Formula & Symmetry & Functional & Result & expt. \\
\hline
Sr2CaMgF8 & I4/mmm & PBE & mass per unit volume 3.759 g/cm³; average distance from each atom to its closest neighbor 2.330 Å; lattice constant a 5.548 Å; unit-cell parameter c 11.24 Å; average distance from Ca to its 8 nearest neighbors 2.413 Å; average distance from Mg to its 8 nearest neighbors 2.287 Å & - \\
ordered Ta0.5Nb0.5P & Pc & r²SCAN & mass per unit volume 8.801 g/cm³; average distance from each atom to its closest neighbor 2.531 Å; lattice constant a 4.710 Å; b-axis length 4.710 Å; unit-cell parameter c 6.179 Å; β (conventional cell) 112.4 deg & - \\
ordered Si0.125Ge0.875 & Cm & r²SCAN & mass per unit volume 4.969 g/cm³; average distance from each atom to its closest neighbor 2.427 Å; lattice constant a 14.82 Å; b-axis length 3.971 Å; unit-cell parameter c 6.878 Å; β (conventional cell) 117.6 deg & - \\
Sn4S6TeSe & Cm & PBE & mass per unit volume 4.624 g/cm³; average distance from each atom to its closest neighbor 2.642 Å; lattice constant a 13.01 Å; b-axis length 7.762 Å; unit-cell parameter c 7.527 Å; β (conventional cell) 124.3 deg & - \\
CoNi5Cu2 & Pm & PBEsol & mass per unit volume 9.403 g/cm³; average distance from each atom to its closest neighbor 2.434 Å; lattice constant a 4.268 Å; b-axis length 2.455 Å; unit-cell parameter c 8.198 Å; β (conventional cell) 99.77 deg & - \\
MgCd2Cl6 & P-31m & PBE+D3(BJ) & mass per unit volume 3.529 g/cm³; average distance from each atom to its closest neighbor 2.551 Å; lattice constant a 6.542 Å; unit-cell parameter c 5.863 Å; average distance from Mg to its 6 nearest neighbors 2.523 Å; average distance from Cd to its 6 nearest neighbors 2.646 Å & - \\
HfSiO4 & P21/c & PBE & mass per unit volume 7.354 g/cm³; average distance from each atom to its closest neighbor 1.840 Å; lattice constant a 5.350 Å; b-axis length 4.586 Å; unit-cell parameter c 5.336 Å; β (conventional cell) 111.1 deg & HfSiO4 (hafnon, I41/amd): density = 6.97 g/cm³ (calculated from X-ray cell, synthetic) \\
YSc3In2P3N3 & C2/m & PBEsol & mass per unit volume 4.714 g/cm³; average distance from each atom to its closest neighbor 2.197 Å; lattice constant a 11.49 Å; b-axis length 5.111 Å; unit-cell parameter c 7.203 Å; β (conventional cell) 101.5 deg & - \\
Cu3In2GaS3Se3 & P31m & PBEsol & mass per unit volume 5.234 g/cm³; average distance from each atom to its closest neighbor 2.353 Å; lattice constant a 6.839 Å; unit-cell parameter c 6.446 Å; average distance from In to its 4 nearest neighbors 2.576 Å; average distance from Ga to its 4 nearest neighbors 2.369 Å & - \\
ordered In0.75Al0.25N & Pm & PBE & mass per unit volume 6.104 g/cm³; average distance from each atom to its closest neighbor 2.055 Å; lattice constant a 6.940 Å; b-axis length 3.441 Å; unit-cell parameter c 10.33 Å; β (conventional cell) 109.5 deg & - \\
LaSnPb2 & P4/mmm & PBE & mass per unit volume 9.327 g/cm³; average distance from each atom to its closest neighbor 3.477 Å; lattice constant a 4.917 Å; unit-cell parameter c 4.949 Å; average distance from Pb to its 12 nearest neighbors 3.484 Å; average distance from Sn to its 12 nearest neighbors 3.484 Å & - \\
hexagonal-diamond Ge & P6_3/mmc & PBE & mass per unit volume 5.036 g/cm³; average distance from each atom to its closest neighbor 2.492 Å; lattice constant a 4.063 Å; unit-cell parameter c 6.701 Å; average distance from Ge to its 4 nearest neighbors 2.496 Å & Ge (P63/mmc): a = 3.986, c = 6.577 Å (nanostructure, synchrotron X-ray diffraction); Ge (cubic, Fd-3m): density = 5.323 g/cm³ (298 K) \\
CsPbBrCl2 & Pmn2_1 & PBEsol & mass per unit volume 4.808 g/cm³; average distance from each atom to its closest neighbor 2.975 Å; lattice constant a 4.454 Å; b-axis length 9.322 Å; unit-cell parameter c 16.33 Å; mean nearest-neighbour (NN) separation for bromine 3.018 Å & - \\
luzonite-type In0.25Ga0.75P & - & PBEsol & mass per unit volume 4.357 g/cm³; average distance from each atom to its closest neighbor 2.387 Å; lattice constant a 5.547 Å; average distance from In to its 4 nearest neighbors 2.500 Å; average distance from Ga to its 4 nearest neighbors 2.371 Å & - \\
In2GeSiO7 & Cm & PBE & mass per unit volume 5.168 g/cm³; average distance from each atom to its closest neighbor 1.775 Å; lattice constant a 6.721 Å; b-axis length 8.863 Å; unit-cell parameter c 4.889 Å; β (conventional cell) 102.5 deg & - \\
ordered Al0.75Ga0.25As & Pm-3m & PBE & mass per unit volume 4.942 g/cm³; average distance from each atom to its closest neighbor 2.664 Å; lattice constant a 5.329 Å; average distance from Al to its 6 nearest neighbors 2.664 Å; average distance from Ga to its 6 nearest neighbors 2.664 Å & - \\
CdIn2S4 & I-4 & r²SCAN & mass per unit volume 4.263 g/cm³; average distance from each atom to its closest neighbor 2.489 Å; lattice constant a 5.728 Å; unit-cell parameter c 11.17 Å; average distance from S to its 3 nearest neighbors 2.503 Å & CdIn2S4 (Fd-3m): density = 5 g/cm³ \\
Mg3SeO6 & R-3 & PBEsol & mass per unit volume 4.014 g/cm³; average distance from each atom to its closest neighbor 1.878 Å; lattice constant a 8.396 Å; unit-cell parameter c 10.08 Å; average distance from Se to its 6 nearest neighbors 1.813 Å & - \\
SnPb3Si4C5Ge3 & Pm & r²SCAN & mass per unit volume 6.514 g/cm³; average distance from each atom to its closest neighbor 2.086 Å; lattice constant a 6.639 Å; b-axis length 3.472 Å; unit-cell parameter c 12.50 Å; β (conventional cell) 91.12 deg & - \\
Cs2TiBrI2Cl3 & Cm & LDA & mass per unit volume 4.378 g/cm³; average distance from each atom to its closest neighbor 2.716 Å; lattice constant a 10.39 Å; b-axis length 10.46 Å; unit-cell parameter c 7.311 Å; β (conventional cell) 134.0 deg & - \\
B4Ge & Cm & PBEsol & mass per unit volume 3.896 g/cm³; average distance from each atom to its closest neighbor 1.782 Å; lattice constant a 8.908 Å; b-axis length 6.551 Å; unit-cell parameter c 5.714 Å; β (conventional cell) 117.3 deg & - \\
KRbAgAlF6 & F-43m & PBEsol & mass per unit volume 4.150 g/cm³; average distance from each atom to its closest neighbor 2.111 Å; lattice constant a 8.424 Å; average distance from Rb to its 12 nearest neighbors 2.992 Å; average distance from K to its 12 nearest neighbors 2.992 Å & - \\
MgInGaSnN4 & Pm & PBEsol & mass per unit volume 5.847 g/cm³; average distance from each atom to its closest neighbor 2.020 Å; lattice constant a 5.465 Å; b-axis length 3.364 Å; unit-cell parameter c 5.925 Å; β (conventional cell) 90.17 deg & - \\
ordered Ta0.5Nb1.5O5 & Cm & PBEsol & mass per unit volume 5.346 g/cm³; average distance from each atom to its closest neighbor 1.926 Å; lattice constant a 7.664 Å; b-axis length 7.710 Å; unit-cell parameter c 6.795 Å; β (conventional cell) 106.5 deg & - \\
Pd2Pt4Ge3 & Amm2 & LDA & mass per unit volume 15.16 g/cm³; average distance from each atom to its closest neighbor 2.487 Å; lattice constant a 3.407 Å; b-axis length 11.57 Å; unit-cell parameter c 6.730 Å; average distance from Pd to its 4 nearest neighbors 2.480 Å & - \\
Ba4Ge2Se4Te3S & Pm & r²SCAN & mass per unit volume 5.026 g/cm³; average distance from each atom to its closest neighbor 2.651 Å; lattice constant a 7.308 Å; b-axis length 7.251 Å; unit-cell parameter c 9.345 Å; β (conventional cell) 108.0 deg & - \\
AuP2I & Pmma & PBE & mass per unit volume 6.173 g/cm³; average distance from each atom to its closest neighbor 2.484 Å; lattice constant a 12.89 Å; b-axis length 3.677 Å; unit-cell parameter c 4.378 Å; average distance from P to its 3 nearest neighbors 2.343 Å & - \\
Y3InGa3AlN8 & C222 & PBEsol & mass per unit volume 6.459 g/cm³; average distance from each atom to its closest neighbor 2.066 Å; lattice constant a 6.602 Å; b-axis length 8.573 Å; unit-cell parameter c 6.630 Å; average distance from In to its 6 nearest neighbors 2.328 Å & - \\
Nb2O5 & P2/m & PBEsol & mass per unit volume 4.590 g/cm³; average distance from each atom to its closest neighbor 1.929 Å; average distance from Nb to its 6 nearest neighbors 1.988 Å & density = 4.55 g/cm³ (H-Nb2O5) \\
Mg8As4Br3Cl & R-3m & PBE & mass per unit volume 3.467 g/cm³; average distance from each atom to its closest neighbor 2.751 Å; lattice constant a 8.077 Å; unit-cell parameter c 19.56 Å; average distance from Br to its 6 nearest neighbors 3.085 Å; average distance from Cl to its 6 nearest neighbors 3.074 Å & - \\
YSc3B8 & P6/mmm & r²SCAN & mass per unit volume 4.036 g/cm³; average distance from each atom to its closest neighbor 2.059 Å; lattice constant a 6.376 Å; unit-cell parameter c 3.626 Å; average distance from Sc to its 12 nearest neighbors 2.574 Å; average distance from Y to its 12 nearest neighbors 2.614 Å & - \\
Ga10AlInP10As2 & P1 & PBEsol & mass per unit volume 4.255 g/cm³; average distance from each atom to its closest neighbor 2.317 Å; lattice constant a 7.766 Å; b-axis length 7.874 Å; unit-cell parameter c 10.28 Å; average distance from Al to its 4 nearest neighbors 2.414 Å & - \\